DFT results

DFT (PBEsol) run on tetragonal FeNi3 (space group I4/mmm, #139), biaxial ε∥ = +1.2%, (001) plane finished: lattice constant a = 3.526 Å, lattice constant c = 6.872 Å, density = 9.014 g/cm³, mean distance to the nearest neighbour = 2.462 Å, shortest distance from Ni to its first shell of neighbours = 2.462 Å, longest distance from Ni to its first shell of neighbours = 2.493 Å
DFT (PBEsol) run on Cs2LiGaH4F2 (space group C2/m), +2% uniaxial strain along [001] finished: lattice constant a = 10.61 Å, lattice constant b = 6.008 Å, lattice constant c = 5.056 Å, density = 3.963 g/cm³, mean distance to the nearest neighbour = 2.045 Å, shortest distance from H to its first shell of neighbours = 1.725 Å
DFT (PBE) run on hexagonal ordered Ta0.5Nb0.5C (space group P-6m2, #187), pressure: 10 GPa finished: lattice constant a = 3.654 Å, lattice constant c = 4.385 Å, density = 9.757 g/cm³, mean distance to the nearest neighbour = 2.110 Å, shortest distance from C to its first shell of neighbours = 2.110 Å, longest distance from C to its first shell of neighbours = 2.192 Å
DFT (PBEsol) run on SiGe (space group P3m1), -3% biaxial strain in the (11-20) plane finished: lattice constant a = 3.865 Å, lattice constant c = 18.63 Å, density = 4.062 g/cm³, mean distance to the nearest neighbour = 2.343 Å, shortest distance from Si to its first shell of neighbours = 2.304 Å, longest distance from Si to its first shell of neighbours = 2.391 Å
DFT (PBEsol) run on VAlSe2Te2, nanosheet finished: lattice constant a = 3.294 Å, lattice constant b = 6.555 Å, mean distance to the nearest neighbour = 2.544 Å, height between the outermost atoms = 3.331 Å
DFT (PBE) run on hexagonal Fe6ScGe6 (space group P6/mmm, #191), ferromagnetic finished: lattice constant a = 5.064 Å, lattice constant c = 8.103 Å, density = 7.528 g/cm³, mean distance to the nearest neighbour = 2.524 Å; vs experiment: Fe6ScGe6 (HfFe6Ge6 type, P6/mmm): a = 5.069, c = 8.077 Å
DFT (PBE) run on monoclinic ordered LiTa0.5Nb0.5O3 (space group Cm, #8) finished: lattice constant a = 5.722 Å, lattice constant b = 5.553 Å, lattice constant c = 7.960 Å, density = 5.043 g/cm³, mean distance to the nearest neighbour = 1.912 Å, β of the conventional cell = 92.28 °
DFT (PBEsol) run on rhombohedral MnCdSSe (space group R3m, #160), biaxial ε∥ = -1%, (0001) plane finished: lattice constant a = 3.739 Å, lattice constant c = 18.90 Å, density = 6.058 g/cm³, mean distance to the nearest neighbour = 2.617 Å, shortest distance from S to its first shell of neighbours = 2.553 Å, longest distance from S to its first shell of neighbours = 2.712 Å
DFT (PBEsol) run on orthorhombic CoPd5Si2Ge (space group Amm2, #38), -1% [100] uniaxial strain finished: lattice constant a = 3.545 Å, lattice constant b = 11.15 Å, lattice constant c = 6.233 Å, density = 9.703 g/cm³, mean distance to the nearest neighbour = 2.383 Å, shortest distance from Ge to its first shell of neighbours = 2.346 Å
DFT (PBEsol) run on orthorhombic VTiHf2N4 (space group Cmmm, #65), biaxial ε∥ = +1%, (001) plane finished: lattice constant a = 6.213 Å, lattice constant b = 8.782 Å, lattice constant c = 3.065 Å, density = 10.16 g/cm³, mean distance to the nearest neighbour = 2.181 Å, shortest distance from Hf to its first shell of neighbours = 2.182 Å
DFT (PBEsol) run on monoclinic ZnMg5O6 (space group C2/m, #12), biaxial ε∥ = +1.2%, (001) plane finished: lattice constant a = 15.69 Å, lattice constant b = 3.022 Å, lattice constant c = 5.144 Å, density = 4.100 g/cm³, mean distance to the nearest neighbour = 2.090 Å, shortest distance from Mg to its first shell of neighbours = 2.086 Å
DFT (PBE) run on monoclinic Ni5PdPt3Fe3 (space group Pm, #6), +0.5% [100] uniaxial strain finished: lattice constant a = 5.300 Å, lattice constant b = 3.700 Å, lattice constant c = 8.333 Å, density = 12.34 g/cm³, mean distance to the nearest neighbour = 2.541 Å, shortest distance from Fe to its first shell of neighbours = 2.469 Å
DFT (PBEsol) run on tetragonal ordered Ba0.5Sr0.5Ti0.5Hf0.5O3 (space group I-4, #82) finished: lattice constant a = 5.681 Å, lattice constant c = 8.071 Å, density = 6.979 g/cm³, mean distance to the nearest neighbour = 2.130 Å, shortest distance from Ti to its first shell of neighbours = 1.967 Å, longest distance from Ti to its first shell of neighbours = 1.970 Å
PBE+D3(BJ) run on trigonal ordered GaTe0.25Se0.75 (space group P3m1, #156) finished: lattice constant a = 3.857 Å, lattice constant c = 15.97 Å, density = 5.193 g/cm³, mean distance to the nearest neighbour = 2.487 Å, shortest distance from Ga to its first shell of neighbours = 2.436 Å, longest distance from Ga to its first shell of neighbours = 2.620 Å
DFT (PBE) run on TiMoN (space group I41md), +0.8% biaxial strain in the (001) plane finished: lattice constant a = 4.263 Å, lattice constant c = 8.095 Å, density = 7.124 g/cm³, mean distance to the nearest neighbour = 2.055 Å, shortest distance from Ti to its first shell of neighbours = 2.046 Å, longest distance from Ti to its first shell of neighbours = 2.132 Å
DFT (PBEsol) run on monoclinic Mo5TaN6 (space group C2/m, #12) finished: lattice constant a = 12.37 Å, lattice constant b = 2.845 Å, lattice constant c = 7.519 Å, density = 10.37 g/cm³, mean distance to the nearest neighbour = 2.156 Å, β of the conventional cell = 115.6 °
DFT (PBEsol) run on tetragonal AlCu2Ag2 (space group I4mm, #107), biaxial ε∥ = -2.4%, (001) plane finished: lattice constant a = 2.909 Å, lattice constant c = 16.62 Å, density = 8.732 g/cm³, mean distance to the nearest neighbour = 2.568 Å, shortest distance from Ag to its first shell of neighbours = 2.656 Å, longest distance from Ag to its first shell of neighbours = 3.245 Å
DFT (PBE) run on layered perovskite TiLaLiO4, biaxial ε∥ = -2.25%, (001) plane finished: lattice constant a = 3.683 Å, lattice constant c = 12.79 Å, density = 4.935 g/cm³, mean distance to the nearest neighbour = 2.039 Å, shortest distance from La to its first shell of neighbours = 2.405 Å, longest distance from La to its first shell of neighbours = 2.661 Å; vs experiment: unstrained TiLaLiO4 (Ruddlesden-Popper type, P4/nmm): a = 3.772, c = 12.083 Å
DFT (PBEsol) run on monoclinic Sn4Ni3 (space group C2/m, #12), biaxial ε∥ = -0.5%, (001) plane finished: lattice constant a = 12.06 Å, lattice constant b = 4.014 Å, lattice constant c = 5.209 Å, density = 8.888 g/cm³, mean distance to the nearest neighbour = 2.565 Å, shortest distance from Ni to its first shell of neighbours = 2.510 Å; vs experiment: Sn4Ni3 (C2/m): a = 12.214, b = 4.06, c = 5.219 Å (diffraction, on the paper's own axes); unstrained Sn4Ni3 (C2/m): density = 8.65 g/cm³ (298 K)
DFT (PBEsol) run on Fe5Co4Ni (space group P4/mmm), +0.5% biaxial strain in the (001) plane finished: lattice constant a = 2.833 Å, lattice constant c = 13.71 Å, density = 8.656 g/cm³, mean distance to the nearest neighbour = 2.424 Å, shortest distance from Co to its first shell of neighbours = 2.413 Å, longest distance from Co to its first shell of neighbours = 2.833 Å
DFT (PBE) run on Nb2Fe3Si (space group P-3m1) finished: lattice constant a = 4.835 Å, lattice constant c = 7.880 Å
DFT (PBEsol) run on hexagonal Mo2CrTi3N6 (space group P-6, #174), biaxial ε∥ = +1.5%, (0001) plane finished: lattice constant a = 5.075 Å, lattice constant c = 5.495 Å, density = 6.389 g/cm³, mean distance to the nearest neighbour = 2.006 Å, shortest distance from Cr to its first shell of neighbours = 2.054 Å, longest distance from Cr to its first shell of neighbours = 2.054 Å
DFT (PBEsol) run on trigonal ordered Cd0.5Zn0.5S (space group P3m1, #156), biaxial ε∥ = +1%, (0001) plane finished: lattice constant a = 3.977 Å, lattice constant c = 6.483 Å, density = 4.524 g/cm³, mean distance to the nearest neighbour = 2.381 Å, shortest distance from Zn to its first shell of neighbours = 2.319 Å, longest distance from Zn to its first shell of neighbours = 2.394 Å
DFT (PBEsol) run on monoclinic ordered GaAs0.75P0.25 (space group Cm, #8), biaxial ε∥ = -1%, (001) plane finished: lattice constant a = 14.56 Å, lattice constant b = 3.913 Å, lattice constant c = 6.852 Å, density = 5.114 g/cm³, mean distance to the nearest neighbour = 2.395 Å, shortest distance from Ga to its first shell of neighbours = 2.364 Å
DFT (PBEsol) run on trigonal CrMo2Hf3N6 (space group P3m1, #156) (remark: not the ground state) finished: lattice constant a = 2.956 Å, lattice constant c = 16.72 Å, density = 11.33 g/cm³, mean distance to the nearest neighbour = 2.180 Å
DFT (PBEsol) run on monoclinic ordered Sn0.125Si0.875 (space group Pm, #6), biaxial ε∥ = +0.5%, (001) plane finished: lattice constant a = 6.514 Å, lattice constant b = 3.936 Å, lattice constant c = 6.783 Å, density = 3.010 g/cm³, mean distance to the nearest neighbour = 2.380 Å, shortest distance from Si to its first shell of neighbours = 2.316 Å
DFT (r2SCAN) run on tetragonal ordered Hf1.5Zr0.5CN (space group I4/mmm, #139), biaxial ε∥ = -2.25%, (001) plane finished: lattice constant a = 4.490 Å, lattice constant c = 9.266 Å, density = 12.07 g/cm³, mean distance to the nearest neighbour = 2.245 Å, shortest distance from C to its first shell of neighbours = 2.245 Å, longest distance from C to its first shell of neighbours = 2.344 Å
DFT (PBE) run on orthorhombic CdPb2As2 (space group Cmc21, #36) finished: lattice constant a = 4.442 Å, lattice constant b = 16.52 Å, lattice constant c = 7.789 Å, density = 7.862 g/cm³, mean distance to the nearest neighbour = 2.853 Å, shortest distance from Pb to its first shell of neighbours = 2.983 Å
DFT (PBE) run on orthorhombic ordered Ge0.5Si0.5O2 (space group Cmmm, #65) finished: lattice constant a = 6.126 Å, lattice constant b = 6.202 Å, lattice constant c = 2.801 Å, density = 5.141 g/cm³, mean distance to the nearest neighbour = 1.823 Å, shortest distance from O to its first shell of neighbours = 1.809 Å
DFT (r2SCAN) run on hcp Sc (space group P63/mmc) finished: lattice constant a = 3.329 Å, lattice constant c = 5.192 Å, density = 2.997 g/cm³, mean distance to the nearest neighbour = 3.230 Å, shortest distance from Sc to its first shell of neighbours = 3.230 Å, longest distance from Sc to its first shell of neighbours = 3.329 Å; vs experiment: a = 3.31, c = 5.28 Å (hexagonal), density = 3 g/cm³ (hcp)
DFT (PBE) run on tetragonal perovskite SRO (space group I4/mcm, #140), +1% [001] uniaxial strain finished: lattice constant a = 5.546 Å, lattice constant c = 8.113 Å, density = 6.301 g/cm³, mean distance to the nearest neighbour = 2.118 Å, shortest distance from O to its first shell of neighbours = 1.997 Å, longest distance from O to its first shell of neighbours = 2.028 Å; vs experiment: unstrained SrRuO3 (orthorhombic perovskite, Pnma): density = 6.518 g/cm³
DFT (PBE) run on tetragonal CrPrC2 (space group P41, #76) finished: lattice constant a = 3.909 Å, lattice constant c = 14.90 Å